First-principles data

CaF6MnZn in P312, trigonal
functional: HSE06+BSE
ground-state direct-exciton binding energy: 1.729 eV
index of refraction n at a wavelength of 589 nm accounting for electron-hole attraction: 1.474

AlF6Rb3 in I4/mmm, tetragonal, on the lattice of Cs3AlF6
functional: G0W0+BSE
ground-state direct-exciton binding energy: 1.525 eV
index of refraction n at a wavelength of 589 nm accounting for electron-hole attraction: 1.370

Br2ClRb3 in P-3m1, trigonal
functional: HSE06+BSE
ground-state direct-exciton binding energy: 1.116 eV
EX (lowest bright state): 4.367 eV
index of refraction n at a wavelength of 589 nm accounting for electron-hole attraction: 1.732

θ-Al2O3 in C2/m, +1.2% uniaxial strain along [100]
functional: HSE06+BSE
ground-state direct-exciton binding energy: 0.552 eV
EX (lowest bright state): 6.257 eV
index of refraction n at a wavelength of 589 nm accounting for electron-hole attraction: 1.773
measured: unstrained Al2O3 (R-3c): exciton binding 0.13 eV (from a model of the critical points, by vacuum ultraviolet spectroscopy); unstrained Al2O3 (phase not stated): refractive index 1.75 (293 K)

F3K3O3Te in R3, rhombohedral
functional: HSE06+BSE
ground-state direct-exciton binding energy: 2.629 eV
EX (lowest bright state): 3.075 eV

tripotassium hexafluoroaluminate in Fm-3m, cubic, -1% biaxial strain in the (001) plane
functional: G0W0+BSE
ground-state direct-exciton binding energy: 1.715 eV
index of refraction n at a wavelength of 589 nm accounting for electron-hole attraction: 1.390
measured: unstrained K3AlF6 (I41/a): refractive index 1.377 (at 589 nm)

C4H8N2S2 in C2/c, monoclinic, at 4 GPa
functional: HSE06+BSE
ground-state direct-exciton binding energy: 1.242 eV
EX (lowest bright state): 4.206 eV
index of refraction n at a wavelength of 589 nm accounting for electron-hole attraction: 2.072

CsBH2F2 in P1
functional: HSE06+BSE
ground-state direct-exciton binding energy: 2.284 eV
EX (lowest bright state): 5.364 eV
index of refraction n at a wavelength of 589 nm accounting for electron-hole attraction: 1.510